MACE-MPA-0 (machine-learned potential) run on Hf2ZrGeO8 (space group Cmmm) finished: ΔE_f = -3.1 eV atom⁻¹
v2-sregTM run on B19 RhMo, -1.2% uniaxial strain along [100] finished: calculated band-gap energy = 0.0 eV; vs measured: unstrained RhMo (phase not stated): band gap = 0 eV (a metal, no gap)
DFT-HSE06 run on delafossite YCuO2 (space group R-3m), +1.2% biaxial strain in the (10-10) plane finished: mean atomic volume = 16 Å³/atom
DFT-HSE06 run on MnBa2P2O8 (space group C2/m), +1.6% biaxial strain in the (001) plane finished: calculated band-gap energy = 3.7 eV
DFT-HSE06 run on intermetallic Fe5Pt4Ni (space group P4/mmm), -1.5% uniaxial strain along [001] finished: calculated band-gap energy = 0.0 eV
DFT-r2SCAN run on intermetallic Fe3Sn4 (space group C2/m) finished: net magnetization = 0.0 Bohr magnetons per atom
DFT-r2SCAN run on CuSbF6 (space group P-3m1) (remark: doubtful: the gap is so narrow that the bands may be crossed or inverted) finished: calculated band-gap energy = 0.1 eV
optB88-vdW run on V2Se3Te (space group R3m), on the lattice of Mo2Se3Te finished: average DOS within approximately ±0.2 eV of the Fermi level = 0.387 states/eV per atom, DOS spin polarization near E_F = -58.54 %, largest local spin magnetic moment μ_spin = 0.973 μB
DFT-HSE06 run on rhombohedral double perovskite TaBiBa2O6 (remark: doubtful: the cell's symmetry or starting geometry may have kept it from a lower structure) finished: calculated E_g (direct) = 3.633 eV; vs measured: TaBiBa2O6 (R-3): band gap = 3.2 eV (film, 40 nm, optical absorption)
MACE-MPA-0 (machine-learned potential) run on MnIr2Sn4 (space group R-3m), on the lattice of MnIr2Al4 finished: shear modulus (VRH average) = 55.67 GPa, Young's modulus E in the Hill approximation = 158.8 GPa, C11 = 437.6 GPa, C12 = 350.2 GPa, C13 = 287.6 GPa, C33 = 516.7 GPa
Stillinger-Weber (force field) run on ordered Hg0.8Zn0.2Se0.2Te0.8 (space group I-4m2), +1% biaxial strain in the (001) plane finished: mean atomic volume = 32 Å³/atom
PET-MAD-S 1.6 (machine-learned potential) run on intermetallic TaTiNb5Pd (space group Immm) finished: bulk modulus B = 142 GPa
MACE-MPA-0 (machine-learned potential) run on Sr2HgPBi (space group P21/m) finished: ΔE_f = -0.8 eV atom⁻¹
DFT-r2SCAN run on gamma′-Co4N, at 4 GPa finished: average DOS within approximately ±0.2 eV of the Fermi level = 0.993 states/eV per atom, DOS spin polarization near E_F = -80.04 %, largest local spin magnetic moment μ_spin = 2.080 μB; vs measured: Co4N (Pm-3m): ordered moment = 1.48 μB (film, for Co, 300 K, XMCD)
MS2 run on MnCN2 (space group R-3m) finished: largest local spin magnetic moment μ_spin = 4.411 μB
MACE-MPA-0 (machine-learned potential) run on SiBi3O7 (space group C222_1) (remark: without LO-TO splitting) finished: highest Γ-point phonon frequency = 646 1/cm
LMBJ run on Mg2BeCd3Se6 (space group P3m1) finished: hole effective mass (harmonic mean over directions) = 0.583 m_e
HISS run on tantalum germanide (TaGe2) (space group Pnma) finished: average DOS within approximately ±0.4 eV of the Fermi level = 0.343 states/eV per atom
SevenNet-0 (machine-learned potential) run on tin zirconium oxide (Sn2Zr2O) (space group P4/mmm) finished: mean atomic volume = 19 Å³/atom
DFT-r2SCAN run on ordered Mg0.25Cd0.75Se0.25Te0.75 (space group R3m) finished: ΔE_f = -0.7 eV atom⁻¹
DFT-r2SCAN run on intermetallic Sr2PtCu (space group P6_3/mmc), -3% biaxial strain in the (0001) plane finished: mean atomic volume = 31 Å³/atom
r2SCAN+rVV10 run on ordered Sn0.25Si0.25Ge0.5 (space group Amm2) finished: mean atomic volume = 25 Å³/atom
DFT-PBEsol run on Au7Cu (space group Cmmm) finished: lowest optical phonon frequency at Γ (imaginary shown as negative) = 40.79 1/cm
PET-MAD-S 1.6 (machine-learned potential) run on intermetallic AgBi (space group P6_3/mmc) finished: mean atomic volume = 26 Å³/atom
DFT-PBEsol run on intermetallic Ba4Pd (space group Pm-3m), on the lattice of Ba4Ni finished: calculated band-gap energy = 0.0 eV
HISS run on magnesium cadmium germanide (MgCdGe) (space group F-43m), +1.5% uniaxial strain along [111] (remark: doubtful: the gap is so narrow that the bands may be crossed or inverted) finished: calculated E_g (direct) = 0.671 eV
MACE-MPA-0 (machine-learned potential) run on magnesium selenide (MgSe2) (space group P6_3/mmc) (remark: doubtful: it includes the strain energy of another functional's geometry) finished: ΔE_f = -0.3 eV atom⁻¹
EAM (force field) run on intermetallic TaCo6Ag5 (space group Cmmm) (remark: doubtful: it relaxed to a cell whose proportions differ from the given one's by over 8%) finished: mean atomic volume = 14 Å³/atom
SCAN run on ordered Ta0.5Nb0.5C (space group P-6m2), at 10 GPa finished: mean atomic volume = 11 Å³/atom
DFT-PBEsol run on SnSiO4 (space group Cc), +1.5% shear strain between [001] and [010] finished: strain energy = 0.068 meV/atom, shear stress = 0.105 GPa
DFT-PBEsol run on intermetallic NbSn2 (space group Fddd) finished: mean atomic volume = 22 Å³/atom; vs measured: volume = 22.19 Å³/atom (diffraction)
MACE-MPA-0 (machine-learned potential) run on V2Mn (space group I4/mmm) finished: shear modulus (VRH average) = 100.3 GPa, Young's modulus E in the Hill approximation = 262.2 GPa, C11 = 406.9 GPa, C12 = 146.8 GPa, C13 = 135.4 GPa, C33 = 388.9 GPa